Calculated properties

Compound & Space group & System & Method & Remark & Result & measured \\
\hline
GaBO₂Te & Cc & - & HSE06@PBE & - & calculated min. direct gap 1.727 eV & - \\
BiTeI & - & freestanding sheet, -0.75% equibiaxial in-plane strain & LDA & - & frequency of the lowest Γ-point optical mode (negative values denote imaginary frequencies) 72.64 cm⁻¹ & - \\
MoS₃ & - & freestanding sheet & HSE06@PBE & - & valence band maximum below the vacuum level 6.45 eV & - \\
ordered Cd₀.₅Hg₀.₅Br₂ & C2/m & - & PBE+D3(BJ) & - & orientationally averaged effective hole mass (harmonic average) 0.979 m_0; Hill-averaged shear modulus GH 7.59 GPa; polycrystalline Young's modulus (Hill) 20.13 GPa; VRH Poisson's ratio 0.326 & - \\
Hf₂ZrTiO₈ & C222 & uniaxial [001] strain of +0.8% & r2SCAN & - & lattice parameter a 5.543 Å; unit-cell edge length b 10.31 Å; c-axis lattice parameter 5.620 Å; D_calc 6.452 g/cm3; ⟨dNN⟩ 2.008 Å; shortest Ti–X distance (X in the first shell) 1.960 Å & - \\
Al₄P₂AsSb & P4̄2m & uniaxial strain ∥ [110]: -3.6%, transverse dimensions constant & PBE & - & calculated min. direct gap 0.276 eV & - \\
Ba2AlTaO6 & P4/mmm & +1% biaxial strain in the (001) plane & HSE06@PBE & - & calculated min. direct gap 3.083 eV & - \\
YScInN₃ & P3m1 & - & GW (G0W0 from PBE) & - & calculated band gap 1.98 eV & - \\
Sr₃O₂Se & P3̄m1 & - & PBEsol & - & frequency of the lowest Γ-point optical mode (negative values denote imaginary frequencies) 79.15 cm⁻¹; mean high-frequency relative permittivity 4.852; polarization-averaged long-wavelength refractive index 2.203 & - \\
rhombohedral LaAlO3 & R-3c & +0.8% uniaxial strain along [1-100] & PBE & - & calculated band gap 3.68 eV & unstrained LaAlO3 (R-3c): band gap 5.6 eV (single crystal, optical measurement) \\
RuCo3Si4 & R3 & +2% biaxial strain in the (0001) plane & PBE & - & cell volume per atom 11.8 Å^3/atom & - \\
NaMgSb & P4/nmm & at the lattice parameters of NaMgBi & PBEsol+D3(BJ)-ATM & - & bulk modulus B0 26 GPa & - \\
rutile NiF₂ & - & - & CHGNet 0.3.0 (machine-learned potential) & not the ground state & bulk modulus B0 73 GPa & bulk modulus 120.71 GPa (rutile, 300 K, adiabatic, Hill average from single-crystal elastic constants, ultrasonic pulse) \\
W₃MoSe₂Te₆ & Pm & +0.5% (001) biaxial strain & rVV10 & - & calculated band gap 0.00 eV & - \\
CrFe3O6 & R3 & +1% biaxial strain in the (0001) plane & rigid-ion Morse (force field) & - & cell volume per atom 9.7 Å^3/atom & - \\
In₅S₅Cl & P2₁/m & +0.75% (001) biaxial strain & HSE06@PBE & - & calculated min. direct gap 2.033 eV & - \\
AlB₂N₃ & C2/m & - & SCAN & - & calculated min. direct gap 3.477 eV & - \\
ordered Si₀.₁₂₅Ge₀.₈₇₅ & P4̄3m & - & AM05 & without LO-TO splitting & top zone-centre optical mode 381 cm⁻¹ & - \\
TaWN₂ & P3m1 & uniaxial [0001] strain of -1% & WC & - & near-Fermi-level density of states (DOS, window half-width ≈ 0.2 eV) 0.719 states/eV per atom; average Fermi velocity 2.893 10⁵ m/s & - \\
cubic BaZrO₃ & Pm3̄m & +0.75% (001) biaxial strain & LDA & - & energy relative to the unstrained structure 1.761 meV atom⁻¹; mean biaxial stress (tension positive) 2.821 GPa & - \\
fluorite TiO₂ & - & - & LDA+U & - & cell volume per atom 9.2 Å^3/atom & TiO2 (P42/mnm): volume 10.40 Å³/atom (diffraction) \\
TaMo3S6Se2 & Imm2 & -1% uniaxial strain along [100] & PBE+D3(BJ) & - & lattice parameter a 3.193 Å; unit-cell edge length b 24.29 Å; c-axis lattice parameter 5.594 Å; D_calc 6.270 g/cm3; ⟨dNN⟩ 2.428 Å; shortest S–X distance (X in the first shell) 2.395 Å & - \\
NbMoSi4 & Cmme & - & PBE & - & near-Fermi-level density of states (DOS, window half-width ≈ 0.4 eV) 0.285 states/eV per atom & - \\
SnPtS2Te2 & Cm & - & PBE & doubtful: it includes the strain energy of another functional's geometry & heat of formation -0.26 eV per atom & - \\
LaFe₃Sn₂ & P6/mmm & at the lattice parameters of LaRu₃Sn₂ & WC & - & net magnetization 1.05 μ_B/atom & - \\
Co₂RhAl₃ & P4/mmm & - & PBE & - & cell volume per atom 12.3 Å^3/atom & - \\
zinc-blende ZnS & F-43m & - & r2SCAN & - & D_calc 4.140 g/cm3; ⟨dNN⟩ 2.333 Å; lattice parameter a 5.387 Å; minimum pair distance r_min around Zn sites 2.333 Å & density 4.09 g/cm³ (sphalerite), a = 5.41 Å (cubic, 300 K) \\
Na2SeO3 & P321 & +2.25% biaxial strain in the (0001) plane, other dimensions held & PET-OMat-S (machine-learned potential) & - & energy relative to the unstrained structure 4.836 meV atom⁻¹; mean biaxial stress (tension positive) 2.156 GPa & - \\
Cr₂AlNbSe₆ & R3 & +1.5% (0001) biaxial strain & r2SCAN & - & net magnetization 0.40 μ_B/atom & - \\
InAl₂As₂Sb & Imm2 & uniaxial [001] strain of -3% & r2SCAN & - & longest In bond length in the first coordination shell 2.757 Å; average strain perpendicular to the loading direction 1.030 % & - \\
CdGa₂Bi₂ & Cmmm & - & PBE & doubtful: it includes the strain energy of another functional's geometry & heat of formation 0.18 eV per atom & - \\
cubic CsGeBr₃ & Pm3̄m & - & r2SCAN & - & calculated min. direct gap 0.700 eV & - \\